First-principles data

| Crystal | Space group | System | observed | Method | Remark | Result |
|---|---|---|---|---|---|---|
| Sn₄GeSi₄C₃ | Cm | - | - | MACE-MPA-0 (machine-learned potential) | doubtful: it relaxed to a cell whose proportions differ from the given one's by over 8% | bulk modulus K 75 GPa |
| ordered In₁.₅Al₀.₅O₃ | Cm | - | - | PBE | - | V/N 12.7 A^3/atom |
| (001)-oriented B1 scandium mononitride surface | - | 11.3 Å thick film | - | LDA | - | E_vac − E_F 3.80 eV |
| gamma-gallium(II) selenide | - | atomically thin sheet, 2-layer | GaSe (R3m): band gap = 3.5 eV (film, doped, 1 layer, 77 K, Scanning tunnelling spectroscopy) | HSE06@PBE | - | computed energy gap 2.20 eV |